| formula | symmetry | case | observed | theory | remark | result |
|---|---|---|---|---|---|---|
| In2Al2P3As | R3m | - | - | DFT (PBEsol) | - | enthalpy of formation -0.34 eV/atom |
| CoPtTi$_{2}$ | P4/mmm, No. 123 | - | - | DFT (PBEsol) | - | enthalpy of formation -0.58 eV/atom |
| Mn3Fe4Co | C2/m | - | - | RPBE | doubtful | total magnetic moment per atom 1.70 μB/atom |
| anatase titania | - | uniaxial [001] strain of -2% | unstrained TiO2 (anatase, I41/amd): smallest direct gap = 3.98 eV (experiment quoted from earlier work) | hybrid DFT (HSE06) | - | theoretical lowest direct bandgap 3.938 eV |
| CrV3O6 | R3 | - | - | DFT (PBE) | doubtful | unit-cell edge length c 13.90 Å |
| beta-Sc$_{3}$LaB$_{4}$O$_{12}$ | R32, No. 155 | - | - | DFT (PBEsol) | - | enthalpy of formation -3.13 eV/atom |
| Zr$_{8}$CaBa$_{7}$O$_{24}$ | Pm-3m, No. 221 | - | - | MACE-MPA-0 (machine-learned potential) | - | lowest zone-center optical phonon frequency (negative if imaginary) -107.2 cm-1 |
| α-tellurium dioxide | P4$_{1}$2$_{1}$2, No. 92 | - | smallest direct gap = 3.79 eV (alpha-TeO2 (paratellurite), powder, diffuse reflectance spectroscopy) | DFT (r2SCAN) | - | theoretical lowest direct bandgap 3.486 eV |